Task: estimate the GW (G0W0@PBE) result for GaAl2N3 (space group P3m1, No. 156).
Answer: theoretical minimum vertical band gap 4.214 eV
When GaAl2N3 (alloy, P63mc) is measured, the band gap is 4.87 eV (film, optical transmittance and reflectance).

Q: What does DFT (PBEsol) give for InAl2N3 (space group P3m1, No. 156) ([1-100] axis strained uniaxially by -3%)?
A: The theoretical minimum vertical band gap is 0.394 eV.

Task: estimate the HSE06@PBE result for SiO2 (silicon(IV) oxide) (space group I4/mmm, No. 139).
Answer: theoretical minimum vertical band gap 7.153 eV
When SiO2 (P42/mnm) is measured, the optical gap is 8.75 eV (single crystal, 290 K, optical absorption threshold).

Task: estimate the PW91 result for alpha-trisilicon tetranitride (space group P31c, No. 159) (-1.5% biaxial strain in (10-10), no Poisson relaxation).
Answer: theoretical minimum vertical band gap 4.681 eV
In the lab, unstrained Si3N4 (P31c) shows an optical gap of 5.6 eV (powder, diffuse reflectance edge).